First-principles data

trigonal Sn<sub>5</sub>Ge<sub>4</sub>Si<sub>3</sub> (P3m1)
functional: PET-OMat-S (machine-learned potential)
V/N: 27.9 A^3/atom

trigonal TaHf<sub>7</sub>N<sub>4</sub> (P3m1), under biaxial strain of +1.6% in the (0001) plane
functional: PBEsol
electronic DOS in a window of about ±0.4 eV centered on the Fermi energy: 0.594 states/eV per atom
strain energy: 9.118 meV per atom
average in-plane stress (tensile positive): 6.049 GPa

MgAl2SnO6 (P-3m1), at 6 GPa
functional: HSE06+D3
unit cell dimension a: 3.057 Å
c: 12.87 Å
calculated density: 4.670 g/cm3
average nearest-neighbor distance ⟨d<sub>NN</sub>⟩: 1.858 Å
shortest Mg–neighbor distance in the first coordination shell: 2.069 Å
longest center-to-vertex distance in the Mg coordination polyhedron: 2.069 Å

CoCrS2Br2, sheet, +1% uniaxial strain along a shortest lattice vector
functional: HSE06
net magnetic moment μ: 0.50 μB per atom

SnGe4C (Cm), -0.5% uniaxial strain along [001]
functional: r2SCAN
unit cell dimension a: 12.82 Å
b: 3.829 Å
c: 5.466 Å
calculated density: 5.737 g/cm3
average nearest-neighbor distance ⟨d<sub>NN</sub>⟩: 2.207 Å
shortest C–neighbor distance in the first coordination shell: 1.991 Å

orthorhombic PbHgSe<sub>2</sub> (Amm2), at 2 GPa
functional: SCAN
electronic DOS in a window of about ±0.2 eV centered on the Fermi energy: 0.288 states/eV per atom
mean Fermi speed: 4.486 10⁵ m/s

rhombohedral Fe<sub>7</sub>Cr<sub>6</sub> (R-3m), under biaxial strain of +2% in the (0001) plane
functional: r2SCAN
V/N: 13.3 A^3/atom

rhombohedral CsBiS<sub>2</sub> (R3m)
functional: PET-OMat-S (machine-learned potential)
G<sub>H</sub>: 18.10 GPa
E<sub>Hill</sub>: 46.39 GPa
elastic stiffness c11: 59.21 GPa
elastic stiffness c12: 22.01 GPa
elastic stiffness c13: 22.41 GPa
elastic stiffness c33: 67.46 GPa

monoclinic Sn<sub>3</sub>ZrSSe<sub>7</sub> (Cm)
functional: r²SCAN+rVV10
remark: doubtful: the gap is so narrow that the bands may be inverted
electron band mass: 0.64 mₑ

tetragonal PdNi<sub>2</sub>In (P4/mmm)
functional: r2SCAN
net magnetic moment μ: 0.21 μB per atom

monoclinic ordered Sr<sub>2</sub>Zn<sub>0.5</sub>Cd<sub>0.5</sub>O<sub>3</sub> (C2/m)
functional: HSE06
calculated energy band gap: 2.15 eV

hexagonal Hf<sub>4</sub>MgGaN<sub>2</sub> (P-6m2)
functional: RPA@r²SCAN
formation energy per atom: -0.99 eV per atom

trigonal NbCr<sub>3</sub>Al<sub>2</sub>C<sub>2</sub> (P3m1)
functional: r²SCAN+rVV10
calculated energy band gap: 0.00 eV

orthorhombic Ir<sub>3</sub>Pt<sub>4</sub> (Imm2)
functional: BEEF-vdW
electronic DOS in a window of about ±0.2 eV centered on the Fermi energy: 1.458 states/eV per atom

trigonal ZrSi<sub>5</sub>C<sub>3</sub>Ge<sub>3</sub> (P3m1)
functional: PET-MAD-S 1.6 (machine-learned potential)
V/N: 14.8 A^3/atom

orthorhombic dicalcium stannate (Ca<sub>2</sub>SnO<sub>4</sub>) (Pbam), under biaxial strain of +3% in the (010) plane
functional: PBEsol
V/N: 13.4 A^3/atom
lab value: unstrained Ca2SnO4 (Pbam): volume = 13.02 Å³/atom (diffraction)

rhombohedral Cd<sub>3</sub>Be<sub>2</sub>SSe<sub>4</sub> (R3m)
functional: MACE-MPA-0 (machine-learned potential)
G<sub>H</sub>: 18.62 GPa
E<sub>Hill</sub>: 50.29 GPa
elastic stiffness c11: 79.75 GPa
elastic stiffness c12: 40.71 GPa
elastic stiffness c13: 37.14 GPa
elastic stiffness c33: 120.7 GPa

orthorhombic Y<sub>4</sub>Sb<sub>3</sub>S (Pmm2), under biaxial strain of +1.5% in the (100) plane
functional: HSE06
electronic DOS in a window of about ±0.2 eV centered on the Fermi energy: 0.261 states/eV per atom

CuZnP2O7 (C2/m)
functional: r2SCAN
remark: not the ground state
maximum site-projected spin moment: 0.734 μB
energy relative to the ordered C2 structure: 1.216 meV per atom

tetragonal Ti<sub>4</sub>VGe<sub>3</sub> (I4/mcm)
functional: PET-OMAD-S (machine-learned potential)
elastic stiffness c44: 42.80 GPa
Poisson's ratio (Voigt–Reuss–Hill average): 0.290
polycrystalline longitudinal sound velocity: 6.032 km s⁻¹
aggregate shear-wave velocity V<sub>S</sub>: 3.281 km s⁻¹
Debye temperature from elastic constants: 442.2 K

monoclinic ordered In<sub>0.5</sub>AlGa<sub>0.5</sub>AsBi (Cm)
functional: WC
remark: doubtful: it includes the strain energy of another functional's geometry
formation energy per atom: -0.09 eV per atom

rhombohedral NaRuBiSbO<sub>6</sub> (R3), under biaxial strain of +1.2% in the (0001) plane
functional: r2SCAN
electronic DOS in a window of about ±0.2 eV centered on the Fermi energy: 0.434 states/eV per atom
electron spin polarization in an energy window around E<sub>F</sub>: -100 %
maximum site-projected spin moment: 0.825 μB
strain energy: 2.979 meV per atom
average in-plane stress (tensile positive): 3.003 GPa

tetragonal oxygen (O) (P4<sub>1</sub>2<sub>1</sub>2)
functional: r²SCAN+D3(BJ)
V/N: 18.2 A^3/atom

monoclinic Na<sub>3</sub>Mn<sub>2</sub>BiO<sub>6</sub> (C2/m), at 5 GPa
functional: HSE06
calculated energy band gap: 2.32 eV